Calculated properties

Mo3Fe3Al2C2 (P-4m2), at 4 GPa | LAK | calculated band gap: 0.00 eV
NaBrF (I4/mmm) | B3LYP | calculated band gap: 2.48 eV
silicon(IV) selenide (SiSe₂) (Ibam), same cell size and shape as SiS₂ | r2SCAN meta-GGA | calculated band gap: 1.40 eV; vs experimental value: unstrained SiSe2 (phase not stated): band gap 2.4 eV
Ga₅InN₆ (R3) | HSE06@PBE | calculated band gap: 2.33 eV
MoTa₂C₃ (C2/m), uniaxial [001] strain of +1.5% | optB88-vdW | calculated band gap: 0.00 eV
LuGaO3 (P63/mmc), +0.5% biaxial strain in the (0001) plane | HSE06@PBE | calculated band gap: 4.40 eV
Au₅Pd₃ (P4mm) | GGA-PBE | calculated band gap: 0.00 eV
gallium(III) antimonide (GaSb) | HSE06 hybrid DFT | calculated band gap: 0.25 eV; vs experimental value: band gap 0.7 eV (cubic, 300 K)
NbMoS₄ (P6̄m2), (0001) in-plane biaxial strain of +1.2% | DFT-LDA | calculated band gap: 0.00 eV
Al₂CuAg (Pmm2), uniaxial [001] strain of +3% | PBE+D4 | calculated band gap: 0.00 eV
Ni₂Co₂SiGe (Pm), uniaxial [001] strain of +0.75% | SCAN | calculated band gap: 0.00 eV
wurtzite aluminium arsenide | LDA+SOC | calculated band gap: 1.49 eV; vs experimental value: AlAs (cubic, F-43m): band gap 2.16 eV (indirect)
Janus SnSSe | PBE+D3(BJ) | calculated band gap: 0.76 eV; vs experimental value: SnSSe (alloy, P-3m1): band gap 1.59 eV (nanostructure, diffuse reflectance)
BiZnHgCl (P3m1) | GGA-PBE | calculated band gap: 0.00 eV
Ga₂In₄P₃As₃ (Cm) | GGA-PBEsol | calculated band gap: 0.17 eV
hafnium zirconate (HfZrO₄) (Pmmn) | GGA-PBE | calculated band gap: 4.20 eV
Pt₃InAgO₈ (R3m) | GGA-PBEsol | calculated band gap: 0.72 eV
W₃NbSe₈ (Imm2), [001], [010] shear strain component = +1.5% | TPSS | calculated band gap: 0.00 eV
SnSi2O6 (C2), -1% uniaxial strain along [001] | HSE06@PBE | calculated band gap: 5.22 eV
NiFe₂Co (P4/mmm) | GGA-PBE | calculated band gap: 0.00 eV
GeSb₂Se₄, nanosheet, +2.4% in-plane biaxial strain | LDA (VWN) | calculated band gap: 0.00 eV
Li₂YBaO₅ (P4/mmm) | GGA-PBE | calculated band gap: 0.00 eV
stannic sulfide (SnS₂), nanosheet | DFT-LDA | calculated band gap: 1.47 eV
Al₁₂MoTaTi₂ (P4/mmm), [110], [001] shear strain component = +4.5% | r2SCAN meta-GGA | calculated band gap: 0.00 eV